CGe₂Sn (P6̄m2, no. 187), neutral carbon self-interstitial, 32-atom cell, μi = μi(pure element) by rVV10 (remark: doubtful: it includes the strain energy of another functional's geometry) => defect formation energy 3.59 eV
AsNi₃S (Pmc2₁, no. 26) by DFT-PBEsol => V/N 13.5 Å3/atom
InRu₂Zn₁₁ (C2, no. 5), long dopant–dopant distance by DFT-HSE06 (remark: doubtful: it includes the strain energy of another functional's geometry) => E_int of the pair (< 0 for attraction) -0.015 eV
Mo2IrCo (P4/mmm) by DFT-PBEsol => D(E) averaged from about 0.4 eV below to about 0.4 eV above EF 0.777 states/eV per atom
orthorhombic Cu₂GeMnS₄, neutral germanium vacancy defect, 32 atoms per supercell by r2SCAN+rVV10 => net μ_spin per cell 16 μB, highest spin magnetic moment among all atomic sites 4.102 μB
O₄TiV(100) surface (Pmma, no. 51), 5.7 Å thick film by DFT-HSE06 (remark: doubtful) => EA 4.41 eV
ordered Ga₀.₇₅Al₀.₂₅P₀.₇₅As₀.₂₅(010) surface (Pmm2, no. 25), 9.7 Å thick film by DFT-HSE06 => EA 4.21 eV
CoNiZnZr (F4̄3m, no. 216) by PET-OMat-S (machine-learned potential) => V/N 14.0 Å3/atom
MgO₈P₂Sn (C2/m, no. 12), lead replacing tin, 1 out of 4 by HSEsol => computed largest gap near EF 3.402 eV, computed HOMO-LUMO energy gap ΔEHL 3.402 eV
Br₂INa(112̄0) surface (P6₃/mmc, no. 194), 6.9 Å thick film by DFT (LDA) (remark: doubtful: it includes the strain energy of another functional's geometry) => E_surf 0.19 J m-2
yttrium aluminium monoclinic (YAM), neutral aluminum vacancy defect (site 2 of 2), 60-atom cell, μi = μi(pure element) by r2SCAN+D3(BJ) => defect formation energy 12.61 eV
CaO₈V₃(110) surface (C2/m, no. 12), 14.0 Å thick film by DFT-HSE06 => highest spin magnetic moment among all atomic sites 0.835 μB
PbHfO₃ (lead hafnate) (R3̄c, no. 167) by DFT-PBEsol => V/N 13.8 Å3/atom; vs expt.: PbHfO3 (Pbam): volume = 14.10 Å³/atom (100 K, diffraction)
C₃OSc₈ (R3̄m, no. 166) by DFT (LDA) => D(E) averaged from about 0.4 eV below to about 0.4 eV above EF 0.765 states/eV per atom
GeHfTe(100) surface (P4/nmm, no. 129), 5.8 Å thick film by rev-vdW-DF2 => E_vac − EF 4.51 eV
La2RuPd (Fm-3m), (110) surface, 5.0 Å film by r2SCAN+SOC (remark: doubtful: it includes the strain energy of another functional's geometry) => E_surf 0.69 J m-2
Cu₉Ga₂Sc (C2/m, no. 12), mercury replacing gallium, 1 out of 6 by DFT-r2SCAN => D(E) averaged from about 0.4 eV below to about 0.4 eV above EF 0.445 states/eV per atom
CuPd₂Ta(110) surface (P4/mmm, no. 123), 6.0 Å thick film by DFT-r2SCAN (remark: doubtful) => D(E) averaged from about 0.2 eV below to about 0.2 eV above EF 0.495 states/eV per atom
InSb₂Sn (R3̄m, no. 166), gallium replacing indium, 1 out of 7 by HISS => D(E) averaged from about 0.4 eV below to about 0.4 eV above EF 0.426 states/eV per atom
ordered In₀.₅Ga₀.₅AlO₃(001) surface (C2/c, no. 15), 7.8 Å thick film by WC (remark: doubtful: it includes the strain energy of another functional's geometry) => E_surf 1.51 J m-2
As₂F₁₂Mn (P1̄, no. 2) by LDA+U => highest spin magnetic moment among all atomic sites 4.630 μB
ZrWTi3C5 (R3m), neutral C vacancy (site 1 of 5), 40-atom cell, from the pure elements by DFT-r2SCAN => defect formation energy 1.09 eV
SeO₂ (selenium dioxide) (P2₁2₁2₁, no. 19), nitrogen replacing oxygen (1-fold site), 1 out of 16 by BEEF-vdW (remark: doubtful) => computed largest gap near EF 2.179 eV
Heusler HfPd₂Sn (Fm3̄m, no. 225) by DFT-PBEsol => formation energy per atom -0.74 eV per atom